Computed values

cubic Ba$_2$TaTiO$_6$ in Fm$\bar{3}$m, cubic by PBE (remark: doubtful: it includes the strain energy of another functional's geometry) => ΔH$_f$ -3.1 eV/atom
tetragonal CdPbSe$_2$ in P4/mmm, tetragonal by PBE => ΔH$_f$ -0.5 eV/atom
hexagonal ordered Si$_{0.5}$Ge$_{0.25}$Sn$_{0.25}$ in P$\bar{6}$m2, hexagonal by PBEsol => ΔH$_f$ 0.1 eV/atom
InGaAlAs3 in Cm, Cm order with 57% unlike pairs by LDA => ΔH$_f$ -0.3 eV/atom
Ni3Cd4 in C2/m by PET-OMat-S (machine-learned potential) => ΔH$_f$ 0.1 eV/atom
rhombohedral Mg$_2$Cd$_2$Zn$_3$Te$_7$ in R3m, rhombohedral by PBE => ΔH$_f$ -0.6 eV/atom
triclinic SnGe$_2$S$_2$O$_4$ in P1, triclinic by r²SCAN => ΔH$_f$ -1.2 eV/atom
monoclinic ordered W$_{0.25}$Mo$_{0.75}$O$_3$ in Pm, monoclinic by rev-vdW-DF2 => ΔH$_f$ -2.1 eV/atom
monoclinic ordered Sc$_{0.75}$In$_{0.25}$N in C2/m, monoclinic by PBEsol => ΔH$_f$ -1.5 eV/atom
YFe2B in P6222 by PBE => ΔH$_f$ -0.2 eV/atom
orthorhombic CoNiSi$_2$ in Pmc2$_1$, orthorhombic by SevenNet-0 (machine-learned potential) => ΔH$_f$ -0.6 eV/atom
alpha-cristobalite silicon(IV) oxide in P4$_1$2$_1$2, tetragonal by vdW-DF-C09 => ΔH$_f$ -2.8 eV/atom [measured: formation enthalpy = -909.5 kJ/mol (α-cristobalite, 298 K)]
NbSnTe$_4$, two-dimensional (2D) nanosheet by PBE => ΔH$_f$ -0.2 eV/atom
cubic potassium metaniobate by PBEsol => ΔH$_f$ -2.6 eV/atom [measured: KNbO3 (orthorhombic perovskite, Amm2): formation enthalpy = -1336 kJ/mol (powder, 298 K, oxide melt solution calorimetry with thermochemical cycle)]
trigonal Mg$_2$ZnSTe$_2$ in P3m1, trigonal by PET-OMat-S (machine-learned potential) => ΔH$_f$ -0.8 eV/atom
Hf2N2S in P-3m1 by PET-OMAD-S+D3(BJ) (machine-learned potential) => ΔH$_f$ -2.0 eV/atom
cadmium dichloride, two-dimensional (2D) nanosheet by LDA => ΔH$_f$ -1.2 eV/atom
rhombohedral Sc$_2$AlBiO$_6$ in R3, rhombohedral by PBEsol (remark: doubtful: it includes the strain energy of another functional's geometry) => ΔH$_f$ -2.7 eV/atom
trigonal C$_3$Si$_5$ in P3m1, trigonal by PBE => ΔH$_f$ 0.6 eV/atom
trigonal Hg$_3$Zn$_3$S$_5$Se in P3m1, trigonal by MACE-MPA-0 (machine-learned potential) => ΔH$_f$ -0.4 eV/atom
monoclinic Cd$_2$SbPTe$_6$ in Cm, monoclinic by PBEsol+D3(BJ) (remark: doubtful: it includes the strain energy of another functional's geometry) => ΔH$_f$ 0.0 eV/atom
rhombohedral K$_4$BiVCl$_{12}$ in R$\bar{3}$m, rhombohedral by PBEsol => ΔH$_f$ -1.5 eV/atom
WMoSe$_2$Te$_2$, two-dimensional (2D) nanosheet by PET-OMAD-S (machine-learned potential) => ΔH$_f$ -0.3 eV/atom
orthorhombic In$_5$PS$_4$Cl$_2$ in Amm2, orthorhombic by r²SCAN => ΔH$_f$ -0.5 eV/atom
monoclinic PtPdCo$_2$Si$_4$ in Pm, monoclinic by PBE => ΔH$_f$ -0.6 eV/atom
spinel MnNi$_2$O$_4$ by PBEsol (remark: not the ground state) => ΔH$_f$ -1.0 eV/atom
Ca3VN3 in Cmcm by PET-OMAD-S (machine-learned potential) => ΔH$_f$ -1.2 eV/atom
GdGa2AlO6 in Cm by MACE-MPA-0 (machine-learned potential) => ΔH$_f$ -2.6 eV/atom
L12 PdCu$_3$ in Pm$\bar{3}$m, cubic by RPBE => ΔH$_f$ -0.1 eV/atom
orthorhombic ordered Ta$_{0.25}$Nb$_{0.75}$O$_2$ in Pmmm, orthorhombic by SevenNet-0 (machine-learned potential) => ΔH$_f$ -2.5 eV/atom
tetragonal TlNaPb$_2$I$_6$ in P4/mmm, tetragonal by r²SCAN (remark: doubtful: it includes the strain energy of another functional's geometry) => ΔH$_f$ -0.9 eV/atom
monoclinic W$_4$Hf$_3$Si$_5$ in Cm, monoclinic by PBE => ΔH$_f$ -0.1 eV/atom